Task: estimate the r²SCAN result for LiSe2Zr(0001) (space group P-3m1, #164).
Answer: work function Φ 2.06 eV

Task: estimate the r2SCAN+rVV10 result for O5Tl5V (space group I-4, #82).
Answer: magnetic moment 0.00 μB per atom

Task: estimate the r²SCAN result for FeOs3Re4 (space group P-6m2, #187).
Answer: cell volume per atom 14.0 Å^3/atom

Q: What does r²SCAN give for CuPd3Zn5 (space group C2/m, #12) (NSP calculation)?
A: The cell volume per atom is 13.7 Å^3/atom.

Task: estimate the r²SCAN result for AsLaO (space group I41/amd, #141).
Answer: magnetic moment 0.00 μB per atom

Task: estimate the phonons at Γ and the response to a field (r2SCAN) result for CdSb3Zn2 (space group P21/c, #14) (temperature: 600, bands: hse06, carriers: holes, doping: 19).
Answer: εs (AMSET input) 26.5 and effective polar-mode energy Epo 14 meV

Q: What does r²SCAN give for Ca3Ge2Mg6Si3(11-23) (space group P63/m, #176)?
A: The work function Φ is 3.64 eV.

Q: What does time-dependent r2SCAN give for IrRe7 (space group P-3m1, #164)?
A: The energy loss at the strongest EEL peak by time-dependent density functional theory is 29.0 eV.

Task: estimate the r²SCAN result for Ba4Ru3O15 (space group Cmc21).
Answer: K0 33 GPa

Task: estimate the r2SCAN+rVV10 result for BaV2O6 (space group Ccce).
Answer: magnetic moment 0.00 μB per atom

Task: estimate the HSE result for hexagonal ErGaO3 (remark: 4f levels left out).
Answer: theoretical electronic band gap 4.74 eV

Q: What does r²SCAN give for W13Mo12Se24S26 (space group P-6) (gap: HSE06, wavelength: 589, thickness: 500)?
A: The theoretical Kane energy EP of the lowest direct interband transition is 0.00 eV.

Q: What does r2SCAN, from the optical spectrum give for IrTe2 (space group Pnma, #62)?
A: The Drude plasma frequency is 1.89 eV.
As measured, IrTe2 (P-3m1) has a plasma energy of 4.84 eV (single crystal, in the basal plane, 300 K, reflectance).

Q: What does r²SCAN give for N4Sc4Ti (space group I4/m, #87)?
A: The formation energy per atom is -1.88 eV atom⁻¹.

Q: What does perturbation theory (r2SCAN) give for CdS3Sn12Te10 (space group R3, #146) (temperature: 300, bands: hse06, carriers: holes, doping: 19)?
A: The high-frequency dielectric constant used as input to AMSET is 26.1.

Task: estimate the r²SCAN result for YScO3 (space group P63cm).
Answer: formation energy per atom -3.84 eV atom⁻¹

Task: estimate the r²SCAN result for Ir2P (space group Fm-3m).
Answer: magnetic moment 0.00 μB per atom

Task: estimate the r²SCAN result for BiHf2O7Pr (space group P21, #4).
Answer: shear modulus G 67 GPa and modulus of elasticity in tension 169 GPa

Q: What does r2SCAN+rVV10 give for Ga3AsS3 (space group R3m)?
A: The shear modulus G is 37 GPa and the modulus of elasticity in tension is 93 GPa.

Q: What does r²SCAN give for MgRu (space group P4/mmm, #123)?
A: The formation energy per atom is 0.16 eV atom⁻¹.

Q: What does r²SCAN give for BBeCo (space group P-62m, #189)?
A: The maximum on-site magnetic moment is 0.87 μB, the μ_0M_s is 0.00 T, the Fermi-level spin polarization magnitude is 0.00 % and the energy of the lowest non-ferromagnetic order relative to the ferromagnetic state is -9 meV per magnetic atom.

Q: What does Boltzmann equation in PET-MAD, on a structure that the potential relaxed and DFT didn't give for AsKMg (space group P4/nmm, #129) (temperature: 300)?
A: The ratio of coherences' conductivity κC to total lattice thermal conductivity at 300 K (Boltzmann equation, machine-learned force field) is 1.95 %, the 4ph share of the total scattering rate of heat-carrying phonons at 300 K (phonon BTE with an ML potential) is 12.6 %, the Λ at κ_cum/κL = 0.5 (MLP-based phonon BTE, 300 K) is 22.3 nm, the lattice contribution to the a-axis thermal conductivity at 300 K (MLFF + BTE) is 5.44 W/(m K), the lattice contribution to the thermal conductivity along b at 300 K (Boltzmann transport, ML interatomic potential) is 5.44 W/(m K) and the κL along c at 300 K (MLIP-BTE) is 1.73 W/(m K).

Task: estimate the r2SCAN, for the best-conducting or the mean polarisation result for BaPd (space group P63/mmc) (remark: above a zero of ε1 at 1.30 eV that is too damped to count).
Answer: lowest plasmon energy for the most conductive or the average polarisation 8.24 eV

Task: estimate the r²SCAN result for BiO9V3 (space group C2221, #20).
Answer: cell volume per atom 15.3 Å^3/atom